rock-salt LiCl by GGA-PBEsol -> static dielectric constant 11.4; vs lab value: static permittivity = 12 (NaCl type, infrared reflectivity oscillator fit)
wurtzite GaP (P63mc) by r2SCAN meta-GGA -> static dielectric constant 11.1; vs lab value: GaP (cubic, F-43m): static permittivity = 11.1
zinc-blende CuI, biaxially strained by -0.75% in the (111) plane by GGA-PBEsol (remark: doubtful) -> static dielectric constant 7.7; vs lab value: unstrained CuI (F-43m): static permittivity = 6.5 (experimental value quoted from Hanson et al.)
TiSiO4 (Cmmm) by GGA-PBEsol (remark: doubtful) -> static dielectric constant 103.1; vs lab value: Ti0.5Si0.5O2 (alloy): static permittivity = 23 (sol-gel film calcined at 600 C, 0.5 kHz to 13 MHz, approximate)
cubic ordered Sn$_{0.25}$Si$_{0.75}$C (#215), uniaxial strain ε = -3.6% along [111] by DFT-LDA -> static dielectric constant 11.4
AlGaN2 (P3m1) by GGA-PBEsol -> static dielectric constant 9.4
rock-salt NaBr (Fm-3m), -1.2% biaxial strain in the (001) plane by AM05 -> static dielectric constant 6.8; vs lab value: unstrained NaBr (Fm-3m): static permittivity = 6.37
GaAlP2 (R3m), -2.4% biaxial strain in the (0001) plane by GGA-PBEsol -> static dielectric constant 11.3
Li2BaTa2O7 (I4/mmm), on the lattice of Li2SrTa2O7 by GGA-PBEsol -> static dielectric constant 40.2
2H-CuGaO$_2$ by GGA-PBE -> static dielectric constant 10.6
orthorhombic HfSiO$_4$ (#65), lattice fixed to that of TiSiO$_4$ by GGA-PBE -> static dielectric constant 17.2; vs lab value: unstrained HfSiO4 (amorphous): static permittivity = 11
orthorhombic ordered GaP$_{0.5}$As$_{0.5}$ (#31), biaxially strained by -1% in the (001) plane by GGA-PBEsol (remark: doubtful) -> static dielectric constant 13.9
trigonal Cd$_2$Zn$_2$S$_3$Se (#156) by GGA-PBEsol (remark: doubtful) -> static dielectric constant 9.8
trigonal ordered In$_{0.5}$Sc$_{0.5}$N (#156) by GGA-PBEsol (remark: doubtful) -> static dielectric constant 13.9
trigonal ordered Mg$_{0.5}$Zn$_{0.5}$O (#156), biaxially strained by +3% in the (0001) plane, cell otherwise fixed by GGA-PBE -> static dielectric constant 9.0
rhombohedral Li$_2$Co$_3$TaO$_8$ (#166) by GGA-PBE (remark: doubtful) -> static dielectric constant 47.8
tetragonal ZnSnO$_2$ (#107) by PBE+D3(BJ) (remark: doubtful) -> static dielectric constant 11.2
InAl2Sb3 (I-4m2) by DFT-LDA (remark: doubtful) -> static dielectric constant 15.2
alpha-TeO$_2$, uniaxial strain ε = -3.6% along [110] by GGA-PBEsol -> static dielectric constant 25.4; vs lab value: unstrained TeO2 (P41212): static permittivity = 23.4 (single crystal, 298 K)
cubic ordered Cd$_{0.75}$Zn$_{0.25}$Se (#215) by GGA-PBE (remark: doubtful) -> static dielectric constant 13.0
monoclinic KH$_2$PO$_3$S (#8), biaxially strained by +3% in the (100) plane, cell otherwise fixed by GGA-PBEsol -> static dielectric constant 7.4
monoclinic TaSbO$_5$ (#6) by GGA-PBE -> static dielectric constant 35.1
tetragonal ordered Hf$_{0.5}$Zr$_{0.5}$O$_2$ (#115) by GGA-PBEsol (remark: doubtful: two programs disagree under PBEsol) -> static dielectric constant 62.1; vs lab value: Hf0.5Zr0.5O2 (alloy, Pca21): static permittivity = 33.66 (at 100 kHz, 12 nm ALD ferroelectric film between TiN electrodes, annealed at 500 °C, from butterfly-shaped voltage sweep, capacitance-voltage)
3R-MoSe$_2$ (#160), biaxially strained by +2% in the (0001) plane, cell otherwise fixed by PBE+D3(BJ) -> static dielectric constant 15.2; vs lab value: unstrained MoSe2 (2H, P63/mmc): static permittivity = 17.8 (in the basal plane, infrared reflectivity)